Simulation summary

Calculations on In₂AlPAs₂ [Cm] with GGA-PBE yield a calculated band gap of 0.68 eV.
Calculations on SnPt₃S₈ [P3̄m1] with PBE+D3(BJ) yield a calculated band gap of 0.27 eV.
Calculations on a (0001) surface slab of Co (about 10 Å thick, with Pd for the outermost Co) with GGA-PBEsol yield a calculated band gap of 0.00 eV.
Calculations on the (11-20) surface of NaBiTe2 [R-3m] (9.0 Å film) with r²SCAN yield a calculated band gap of 1.45 eV.
With GGA-PBE, we obtain for SnGeSi₂O₈ [C2] a calculated band gap of 3.31 eV.
Calculations on the (100) surface of MoRuAl4 [Cmmm] (4.5 Å film) with vdW-DF-cx yield a calculated band gap of 0.00 eV.
With HSE, we obtain for Al8As3PSb4 [R3m] a calculated band gap of 1.17 eV.
With HSE06+D3(BJ), we obtain for delafossite InCuO₂ a calculated band gap of 1.57 eV.
Calculations on the (101) surface of rutile GeO2 [P42/mnm] (7.3 Å film) with GGA-PBEsol yield a calculated band gap of 2.28 eV. In the lab, bulk GeO2 (rutile, P42/mnm) shows a band gap of 4.68 eV (10 K, optical absorption).
With HSE06@PBE, we obtain for Cs₇RbPb₂Cl₁₂ [R32] a calculated band gap of 5.34 eV.
Calculations on the (0 0 1) surface plane of fcc Pd (17.4 Å film) with PBE+SOC yield a calculated band gap of 0.00 eV. Experimentally, bulk Pd (Fm-3m) has a band gap of 0 eV (a metal, no gap).
With PBE+D3(BJ), we obtain for a two-dimensional structure of PbSiCS [R3m] (2 layers) a calculated band gap of 0.38 eV.
With HSE, we obtain for Mg₂SnSiN₄ [Pm] a calculated band gap of 1.39 eV.
Calculations on a (111) surface slab of Mg₃Cd (about 8 Å thick, with Hg for the outermost Cd) with revPBE yield a calculated band gap of 0.00 eV.
With GGA-PBE, we obtain for Rb₄MoSe₄ [P4̄3m] a calculated band gap of 0.32 eV.
Calculations on MgCdTe₂ [I4̄2d] with PBE0@PBE yield a calculated band gap of 3.01 eV.
Calculations on Al₄Sb₃P [P4̄3m] with LDA yield a calculated band gap of 0.78 eV.
With HSE06@PBE, we obtain for the (1 0 0) surface plane of tetragonal rutile SnO₂ (9.5 Å film) a calculated band gap of 2.96 eV. In the lab, bulk SnO2 (rutile, P42/mnm) shows a band gap of 3.7 eV (0 K).
With HSE06@PBE, we obtain for a sheet of Zn3CdCl8 [R-3m] (1 layer) a calculated band gap of 5.74 eV.
With GGA-PBE, we obtain for LaTiSi₂ [Pmc2₁] a calculated band gap of 0.00 eV.
Calculations on the (1 1 0) surface plane of RuGe [Pm3̄m] (12.7 Å film) with HSE yield a calculated band gap of 0.00 eV. When bulk RuGe (B20 cubic, P213) is measured, the band gap is 0.15 eV (ceramic, electrical resistivity).
With GGA-PBE, we obtain for the (0 1 0) surface plane of orthorhombic CsPbBr₃ (6.8 Å film) a calculated band gap of 3.50 eV.
Calculations on a two-dimensional structure of VMoO₅ [P4/n] (1 layer) with HSE yield a calculated band gap of 2.48 eV. Measurements on bulk VMoO5 (P4/n) find a band gap of 1.6 eV (photoacoustic spectroscopy).
With GGA-PBEsol, we obtain for the (0 0 1) surface plane of AgTaS₃ [Pnma] (6.1 Å film) a calculated band gap of 0.44 eV.